DFT results

Compound & Symmetry & System & Theory & Result & experiment \\
\hline
HgTlCl3 & Pm-3m & - & r2SCAN & calculated electronic band gap 0.00 eV & HgTlCl3 (Pnma): band gap 2.74 eV (single crystal, 292 K, optical absorption edge) \\
CaCl2 & - & 2D sheet, +2.4% biaxial strain in its plane & r2SCAN & EA 1.99 eV & - \\
ZnHgS2 & P6_3mc & - & LDA & formation energy from the elements -0.57 eV atom⁻¹ & - \\
MnCs2F6 & Fm-3m & on the lattice of Rb2MnF6 & PBE0 & max. atomic spin moment m_s 2.861 μ_B & - \\